{"compound": "trigonal InAlPAs(11-20) slab", "space_group": "P3m1, #156", "system": "4.1 Å film", "method": "HSE06@PBE", "calculated band gap [eV]": 2.6}
{"compound": "tetragonal FeYAsS", "space_group": "P4/nmm, #129", "method": "PBE", "calculated band gap [eV]": 0.0}
{"compound": "AgAl", "space_group": "P-3m1", "system": "(10-10) surface, 7.7 Å film", "method": "WC", "calculated band gap [eV]": 0.0}
{"compound": "WMoTe4", "space_group": "Cm", "system": "sheet, 1 layer", "method": "PBE0@PBE", "calculated band gap [eV]": 2.3}
{"compound": "LiAg2Ge", "space_group": "Fm-3m", "method": "PBE", "calculated band gap [eV]": 0.0}
{"compound": "wurtzite MgTe(10-10) slab", "system": "15.8 Å film", "method": "HSE06@PBE", "calculated band gap [eV]": 3.3, "experimental value": "bulk MgTe (β, wurtzite, P63mc): band gap = 3.49 eV (direct)"}
{"compound": "tetragonal MgF₂", "method": "LDA", "calculated band gap [eV]": 6.8, "experimental value": "band gap = 12.4 eV (reflectance)"}
{"compound": "monoclinic In₄TeSeS₂", "space_group": "Cm, #8", "system": "sheet, 2 layers", "method": "PBE0@PBE", "calculated band gap [eV]": 2.4}
{"compound": "tetragonal Li₃PS₄(1 0 0) slab", "space_group": "I-42m, #121", "system": "11.1 Å film", "method": "PBE0@PBE", "calculated band gap [eV]": 4.2}
{"compound": "hexagonal SiO₂", "space_group": "P6₄22, #181", "method": "TASK", "calculated band gap [eV]": 8.7, "experimental value": "SiO2 (amorphous, fused silica): band gap = 9.0 eV (298 K)"}
{"compound": "rhombohedral GeSb₂S₂Te₂", "space_group": "R3m, #160", "method": "HSE06", "calculated band gap [eV]": 0.7}
{"compound": "orthorhombic Co₄SiV", "space_group": "Pmc2₁, #26", "method": "PBE", "calculated band gap [eV]": 0.0}
{"compound": "monoclinic Al₆Ga₂P₇Sb", "space_group": "Cm, #8", "method": "HSE06@PBE", "calculated band gap [eV]": 1.2}
{"compound": "chalcopyrite CuInSe₂", "method": "revPBE+D3", "calculated band gap [eV]": 0.0, "experimental value": "band gap = 1.05 eV (chalcopyrite, direct)"}
{"compound": "hexagonal AlBNAs", "space_group": "P-6m2, #187", "method": "PBE+D4", "calculated band gap [eV]": 0.0}
{"compound": "trigonal TlGaSeTe", "space_group": "P-3m1, #164", "system": "sheet, 1 layer", "method": "LDA", "calculated band gap [eV]": 0.0}